Simulation summary

We ran r2SCAN meta-GGA on BeMg3Se2Te2 (No. 25) and found that its cell length a is 4.191 Å, its b is 4.233 Å, its cell length c is 12.25 Å, its volumetric mass density is 3.783 g/cm^3 and its mean NN distance is 2.562 Å.
We ran r2SCAN meta-GGA on AgCu2SbTe4 (No. 121) (-1.5% equibiaxial strain in (110)) and found that its cell length a is 6.216 Å, its cell length c is 12.04 Å, its volumetric mass density is 6.195 g/cm^3, its mean NN distance is 2.609 Å, its shortest Te–neighbor distance in the first coordination shell is 2.548 Å and its longest Te bond length in the first coordination shell is 2.812 Å.
We ran r2SCAN meta-GGA on WSi2C3 (No. 44) (-0.75% [001] uniaxial strain) and found that its cell length a is 3.039 Å, its b is 9.635 Å, its cell length c is 4.578 Å, its volumetric mass density is 6.838 g/cm^3, its mean NN distance is 1.901 Å and its shortest Si–neighbor distance in the first coordination shell is 1.872 Å.
When Cs2LiInCl6 (No. 164) (+1.5% [1-100] uniaxial strain) is calculated with HSE06 hybrid DFT, the cell length a is 7.509 Å, the cell length c is 6.296 Å, the volumetric mass density is 3.275 g/cm^3, the mean NN distance is 2.766 Å, the shortest Cl–neighbor distance in the first coordination shell is 2.522 Å and the longest Cl bond length in the first coordination shell is 2.593 Å.
We ran HSE06 hybrid DFT on Ba3SrAg4Se6 (Cm) (-1% biaxial strain in the (100) plane) and found that its cell length a is 16.31 Å, its b is 4.352 Å, its cell length c is 12.83 Å, its volumetric mass density is 6.017 g/cm^3, its mean NN distance is 2.855 Å and its shortest Sr–neighbor distance in the first coordination shell is 3.094 Å.
We ran r2SCAN+D3(BJ) on Bi4Te4SeS (No. 10) and found that its cell length a is 7.410 Å, its b is 4.277 Å, its cell length c is 10.52 Å, its volumetric mass density is 7.467 g/cm^3, its mean NN distance is 3.031 Å and its conventional unit cell angle β is 103.6 °.
When SmNi2P2 (No. 69) is calculated with DFT (PBEsol), the cell length a is 5.469 Å, the b is 5.475 Å, the cell length c is 9.395 Å, the volumetric mass density is 7.785 g/cm^3, the mean NN distance is 2.404 Å and the shortest Ni–neighbor distance in the first coordination shell is 2.260 Å.
We ran DFT (PBEsol) on MgHfPd2 (No. 123) and found that its cell length a is 3.259 Å, its cell length c is 6.438 Å, its volumetric mass density is 10.10 g/cm^3 and its mean NN distance is 2.796 Å.
When InGa2AsSb2 (P3m1) is calculated with r2SCAN meta-GGA, the cell length a is 4.333 Å, the cell length c is 10.67 Å, the volumetric mass density is 5.482 g/cm^3 and the mean NN distance is 2.628 Å.
When Sc2SnO2 (No. 139) is calculated with r2SCAN meta-GGA, the cell length a is 3.578 Å, the cell length c is 13.32 Å, the volumetric mass density is 4.686 g/cm^3, the mean NN distance is 2.331 Å and the mean bond length at the Sn site for 20-fold coordination is 3.600 Å.
We ran r2SCAN meta-GGA on LaCo2Ga2B (No. 123) and found that its cell length a is 4.008 Å, its cell length c is 5.649 Å, its volumetric mass density is 7.450 g/cm^3 and its mean NN distance is 2.291 Å.
We ran HSE06 hybrid DFT on GaAlB2As4 (No. 38) and found that its cell length a is 3.652 Å, its b is 7.300 Å, its cell length c is 10.79 Å, its volumetric mass density is 4.825 g/cm^3 and its mean NN distance is 2.214 Å.
We ran r2SCAN meta-GGA on Mg2GaSi (No. 38) (-1.5% [100] uniaxial strain) and found that its cell length a is 3.857 Å, its b is 4.114 Å, its cell length c is 9.577 Å, its volumetric mass density is 3.201 g/cm^3, its mean NN distance is 2.576 Å and its shortest Ga–neighbor distance in the first coordination shell is 2.446 Å.
When LaYTl2S4 (No. 10) (+1.6% equibiaxial strain in (001)) is calculated with r2SCAN meta-GGA, the cell length a is 7.308 Å, the b is 4.213 Å, the cell length c is 7.755 Å, the volumetric mass density is 5.601 g/cm^3, the mean NN distance is 2.925 Å and the shortest S–neighbor distance in the first coordination shell is 2.779 Å.
We ran r2SCAN meta-GGA on PtGe2 (platinum digermanide) (No. 58) (+2% equibiaxial strain in (001)) and found that its cell length a is 5.879 Å, its b is 6.357 Å, its cell length c is 2.893 Å, its volumetric mass density is 10.45 g/cm^3, its mean NN distance is 2.540 Å and its shortest Ge–neighbor distance in the first coordination shell is 2.533 Å. Measurements on PtGe2 (Pnnm) find a = 5.779, b = 6.197, c = 2.914 Å (diffraction, on the paper's own axes).
We ran r2SCAN meta-GGA on Ba2AuCu (No. 160) (+1.2% [1-100] uniaxial strain) and found that its cell length a is 4.653 Å, its cell length c is 24.87 Å, its volumetric mass density is 5.768 g/cm^3, its mean NN distance is 3.014 Å, its shortest Au–neighbor distance in the first coordination shell is 2.669 Å and its longest Au bond length in the first coordination shell is 2.687 Å.
We ran r2SCAN meta-GGA on Au3Cd (No. 221) and found that its cell length a is 4.163 Å, its volumetric mass density is 16.19 g/cm^3 and its mean NN distance is 2.944 Å.
We ran r2SCAN meta-GGA on HgZnSe2 (No. 160) and found that its cell length a is 4.169 Å, its cell length c is 41.45 Å, its volumetric mass density is 6.769 g/cm^3 and its mean NN distance is 2.525 Å.
When Bi2Si2O7 (No. 12) (at a pressure of 12 GPa) is calculated with r2SCAN meta-GGA, the cell length a is 6.955 Å, the b is 7.994 Å, the cell length c is 4.765 Å, the volumetric mass density is 7.408 g/cm^3, the mean NN distance is 1.727 Å and the shortest O–neighbor distance in the first coordination shell is 1.606 Å.
When SrCu4P2 (No. 166) is calculated with r2SCAN meta-GGA, the cell length a is 4.032 Å, the cell length c is 23.31 Å, the volumetric mass density is 6.129 g/cm^3 and the mean NN distance is 2.449 Å.
When Al3PAsSb (C2221) (at 1.5 GPa) is calculated with r2SCAN meta-GGA, the cell length a is 5.747 Å, the b is 17.13 Å, the cell length c is 5.736 Å, the volumetric mass density is 3.631 g/cm^3, the mean NN distance is 2.429 Å and the shortest As–neighbor distance in the first coordination shell is 2.457 Å.
When Mo2Si3C5 (No. 160) (+2% equibiaxial strain in (0001)) is calculated with r2SCAN meta-GGA, the cell length a is 3.170 Å, the cell length c is 40.00 Å, the volumetric mass density is 4.810 g/cm^3, the mean NN distance is 1.936 Å, the shortest C–neighbor distance in the first coordination shell is 1.897 Å and the longest C bond length in the first coordination shell is 2.115 Å.
We ran HSE06 hybrid DFT on Ga3AlAs2Sb2 (Pmm2) (+1.6% biaxial strain in the (100) plane) and found that its cell length a is 4.153 Å, its b is 4.254 Å, its cell length c is 12.01 Å, its volumetric mass density is 4.925 g/cm^3, its mean NN distance is 2.549 Å and its shortest Al–neighbor distance in the first coordination shell is 2.508 Å.
We ran r2SCAN meta-GGA on Ru5Ni (P-6m2) and found that its cell length a is 2.689 Å, its cell length c is 12.55 Å, its volumetric mass density is 11.92 g/cm^3, its mean NN distance is 2.589 Å, its shortest Ni–neighbor distance in the first coordination shell is 2.559 Å and its longest Ni bond length in the first coordination shell is 2.689 Å.
When ScGaAlN3 (Imm2) (at 2.5 GPa) is calculated with DFT (PBEsol), the cell length a is 2.989 Å, the b is 4.318 Å, the cell length c is 8.916 Å, the volumetric mass density is 5.301 g/cm^3, the mean NN distance is 2.061 Å and the shortest N–neighbor distance in the first coordination shell is 2.026 Å.
We ran DFT (PBEsol) on TlSbF6 (thallium(I) hexafluoroantimonate) (No. 12) (+0.5% equibiaxial strain in (001)) and found that its cell length a is 8.392 Å, its b is 7.028 Å, its cell length c is 5.814 Å, its volumetric mass density is 4.661 g/cm^3, its mean NN distance is 2.020 Å and its shortest Sb–neighbor distance in the first coordination shell is 1.905 Å.
When ZnB2O4 (C2/c) is calculated with r2SCAN meta-GGA, the cell length a is 9.250 Å, the b is 5.736 Å, the cell length c is 4.398 Å, the volumetric mass density is 4.472 g/cm^3, the mean NN distance is 1.541 Å and the conventional unit cell angle β is 106.0 °. As measured, ZnB2O4 (phase not stated) has a density of 4.2 g/cm³ (single crystal).
We ran HSE06 hybrid DFT on CuAlSeTe (No. 9) and found that its cell length a is 8.276 Å, its b is 8.276 Å, its cell length c is 7.038 Å, its volumetric mass density is 4.999 g/cm^3, its mean NN distance is 2.473 Å and its conventional unit cell angle β is 125.0 °.
We ran r2SCAN meta-GGA on CdHgSTe (No. 8) and found that its cell length a is 14.64 Å, its b is 4.428 Å, its cell length c is 7.591 Å, its volumetric mass density is 6.490 g/cm^3, its mean NN distance is 2.621 Å and its conventional unit cell angle β is 100.6 °.
When Ca2Ti3O8 (No. 12) (at a pressure of 15 GPa) is calculated with r2SCAN meta-GGA, the cell length a is 10.68 Å, the b is 5.910 Å, the cell length c is 4.944 Å, the volumetric mass density is 3.996 g/cm^3, the mean NN distance is 1.946 Å and the mean distance d_avg of the 6 nearest atoms from the Ti site is 1.938 Å.
We ran HSE06+D3 on LiH4WNS4 (No. 82) and found that its cell length a is 7.973 Å, its cell length c is 5.922 Å, its volumetric mass density is 2.974 g/cm^3 and its mean NN distance is 1.681 Å.
We ran r2SCAN meta-GGA on Bi2ZrO5 (No. 36) and found that its cell length a is 16.85 Å, its b is 5.643 Å, its cell length c is 5.615 Å, its volumetric mass density is 7.332 g/cm^3 and its mean NN distance is 2.043 Å.